Computed values

Formula & Space group & Case & measured & Functional & Remark & Result \\
\hline
CuCNSe & R3m & on the lattice of CuCNS & - & DFT-PBEsol & - & computed smallest direct gap 2.103 eV \\
monoclinic Cd₄SSe₃ & Pm & - & - & DFT-PBEsol & - & computed smallest direct gap 0.600 eV \\
trigonal CoZnO₂ & P3m1 & +0.75% biaxial strain parallel to (0001) & - & LDA+U & not the ground state & maximum site-projected spin moment 2.728 Bohr magnetons \\
trigonal Ta₂NbVGe₂ & P3m1 & - & - & rev-vdW-DF2 & doubtful: it includes the strain energy of another functional's geometry & formation energy from the elements 0.07 eV atom⁻¹ \\
ZrO2 & P42/nmc & - & volume 11.13 Å³/atom (diffraction) & DFT (r2SCAN) & - & volume per atom 11.3 Å3/atom \\
trigonal Sn₃Ge₃Si₂ & P3m1 & at 3 gigapascals & - & DFT (LDA) & - & volume per atom 24.0 Å3/atom \\
monoclinic Sc₃BN₄ & Pm & at 9 gigapascals & - & DFT-PBEsol & - & directionally averaged hole effective mass (harmonic mean) 1.074 m₀ \\
Pb2TiSnO6 & P4/mmm & - & - & DFT (r2SCAN) & - & computed energy band gap 2.18 eV \\
rhombohedral KSe₃I & R3m & - & - & MACE-MPA-0 (machine-learned potential) & - & volume per atom 38.9 Å3/atom \\
w-aluminum nitride & - & +2% uniaxial deformation along [11-20], cell otherwise fixed & - & DFT-PBE & - & average nearest-neighbour interatomic distance 1.911 Å; minimum first-shell coordination distance d_min of Al 1.911 Å; distance from Al to its farthest first-shell neighbor 1.922 Å \\
WTi3Si4 & Pmm2 & -1.5% uniaxial strain along [001] & - & DFT-PBE & - & volume per atom 14.8 Å3/atom \\
tetragonal RbCuTiN₂ & P-4m2 & -1.6% biaxial strain parallel to (110) & - & DFT-PBEsol & - & strain along the (110) plane normal 0.493 % \\
orthorhombic Al₄As₃Sb & Pmm2 & -1.6% biaxial strain parallel to (100) & - & GFN1-xTB (tight binding) & without LO-TO splitting & top zone-centre optical mode 373 cm-1 \\
B20 PtAl & P2₁3 & - & - & DFT-PBE & - & volume per atom 14.8 Å3/atom \\
monoclinic Hf₂TiNiSi₈ & Pm & - & - & PET-OMat-S (machine-learned potential) & - & Voigt–Reuss–Hill shear modulus 59.43 GPa; isotropic Young's modulus in the Voigt–Reuss–Hill (VRH) scheme 151.2 GPa \\
CdIn2HfO6 & P-6m2 & - & - & vdW-DF2 & - & electronic density of states near the Fermi level (within about 0.2 eV) 0.105 states/eV per atom \\